Calculated properties

CsSbSe2 (space group P2_1/c) (based on the r²SCAN-rVV10 crystal structure) was studied in an optimally tuned hybrid with spin-orbit coupling, where its calculated bandgap equals 2.3 eV.
marcasite-type RuAs2 (space group Pnnm) (on the r2SCAN structure) was studied in B3LYP, where its calculated bandgap equals 1.3 eV. As measured, it has a band gap of 0.69 eV (powder, temperature-dependent resistivity).
half-Heusler SnPdHf (space group F-43m) was studied in r²SCAN+D3, where its ΔHf equals -0.8 eV per atom.
half-Heusler titanium nickel tin was studied in r2SCAN, where its cohesive energy equals 4.78 eV per atom.
Within r²SCAN+D4, half-Heusler TiPtSn (space group F-43m) is found to have a calculated Eg (direct) of 1.68 eV.
Within r²SCAN+D4, Ba6BiB3S12 (space group P21/c) is found to have a volume of 26 Å^3/atom. Measurements on Ba6BiB3S12 (P21/c) find a volume of 25.68 Å³/atom (293 K, diffraction).
Within HSE06, niobium pentaiodide (space group P-1) is found to have a lattice parameter a of 7.571 Å, a b-axis length of 8.112 Å, a unit-cell parameter c of 10.771 Å, an angle between the b and c axes of 109.73 deg, a lattice parameter β of 91.35 deg and a γ of 115.62 deg. When NbI5 (P-1) is measured, a = 7.591, b = 10.322, c = 6.977 Å (X-ray diffraction, on the paper's own axes).
Within revPBE+D3, cubic dysprosium oxide is found to have a ΔHf of -3.6 eV per atom. In the lab, it shows a formation enthalpy of -1863.1 kJ/mol (298 K).
Within HSE06, Ag5SbS4 (space group Cmc2_1) is found to have a ΔHf of -0.2 eV per atom.
D024 Pd3Hf (space group P6_3/mmc) was studied in OFR2, where its ΔHf equals -0.9 eV per atom. As measured, it has a formation enthalpy of -354 kJ/mol, or -0.917 eV per atom.
Within RPBE, Re2Cd2O7 (space group Fd-3m) is found to have a spin moment at the Re site of 0.06 μ_B.
Sr-åkermanite (Sr2MgSi2O7) (space group P-421m) was studied in BLYP, where its lattice parameter a equals 8.142 Å and its unit-cell parameter c equals 5.274 Å. Experimentally, it has a = 8.011, c = 5.164 Å (293 K, diffraction).
B2 RhGa (space group Pm-3m) was studied in revPBE+D3, where its ΔHf equals -0.8 eV per atom. As measured, RhGa (Pm-3m) has a formation enthalpy of -146 kJ/mol, or -0.759 eV per atom (give or take 0.024, by direct synthesis calorimetry).
Within r²SCAN with independent particles and HSE06's gap, at long wavelengths, α-bismuth triborate (structure relaxed at the r²SCAN level) is found to have an optical index n of 1.80 and a birefringence magnitude of 0.116. When it is measured, the refractive index is 1.8111 (at 589 nm, middle principal value).
double perovskite barium magnesium tungstate (structure relaxed at the r²SCAN level) was studied in G0W0@r²SCAN, where its calculated Eg (direct) equals 4.92 eV.
Within PET-OMat, harmonic, on a structure that the potential relaxed and DFT didn't, delafossite copper indium oxide (space group R-3m) (remark: without LO-TO splitting) is found to have a maximum zone-center phonon frequency (no LO-TO splitting) of 627 cm-1. Measurements on it find a highest zone-centre phonon of 678 cm⁻¹ (3-layer polytype, powder, Raman).
Within HSE06, Mn2BaP2 (space group I4/mmm) is found to have a calculated Eg (direct) of 1.37 eV.
Within r2SCAN, GdAl2 (space group Fd-3m) is found to have a ΔHf of -0.6 eV per atom.
La2Ti2O7 (space group P21) was studied in optB86b-vdW, where its calculated Eg (direct) equals 2.89 eV. In the lab, La2Ti2O7 (P21) shows an optical gap of 4.0 eV.
magnesium oxide was studied in r²SCAN0, where its stiffness matrix element C33 equals 334 GPa, its stiffness matrix element C44 equals 165 GPa and its stiffness matrix element C66 equals 165 GPa. In experiments on it, the C44 is 156.13 GPa (single crystal, 298 K).
Within HSE06, B2 OsTi (space group Pm-3m) is found to have a volume of 14 Å^3/atom. As measured, it has a volume of 14.47 Å³/atom (diffraction).
Within LAK, Magnéli phase V5O9 is found to have a lattice parameter a of 5.536 Å, a b-axis length of 7.010 Å, a unit-cell parameter c of 8.454 Å, an angle between the b and c axes of 70.31 deg, a lattice parameter β of 74.85 deg and a γ of 71.50 deg. Measurements on V5O9 (P-1) find a = 5.47 Å (four-circle X-ray diffraction, on the paper's own axes).
corundum-type rhodium(III) oxide (structure relaxed at the r²SCAN level) was studied in HSE06, where its calculated bandgap equals 2.5 eV. Experiment gives Rh2O3 (R-3c) a band gap of 1.4 eV (I).
Within r²SCAN+rVV10, zircon gadolinium vanadate is found to have a volume of 14 Å^3/atom. When it is measured, the volume is 13.86 Å³/atom (293 K, diffraction).
Within revTPSS, Pt3Tm (space group Pm-3m) is found to have a volume of 16 Å^3/atom. Experiment gives it a volume of 16.48 Å³/atom (diffraction).
Within PBE, Cd3Cs2Te4 (space group Ibam) is found to have a calculated Eg (direct) of 1.57 eV. When it is measured, the band gap is 2.45 eV (direct).
Within PBE0, cubic lithium iodide is found to have an εs of 21. Experiment gives it a static permittivity of 16.85.
Within r²SCAN+rVV10, hexagonal lanthanum oxide (space group P-3m1) is found to have a calculated Eg (direct) of 4.29 eV. In experiments on La2O3 (C-form, Ia-3), the optical gap is 5.6 eV (film, onset of strong absorption, UV absorption edge).
K4Si23 clathrate was studied in vdW-DF2, where its ΔHf equals 0.0 eV per atom.
Within rVV10, TaTl3S4 (space group I-43m) is found to have a ΔHf of -0.7 eV per atom.
Fe2MnGa (space group Fm-3m) was studied in LDA, where its ΔHf equals -0.1 eV per atom.
cubic strontium fluoride (space group Fm-3m) (structure relaxed at the r²SCAN level) was studied in r²SCAN with independent particles and HSE06's gap, where its optical permittivity ε_opt equals 2.13. Experiment gives it an electronic permittivity of 2.08 (square of refractive index, labelled sodium D line).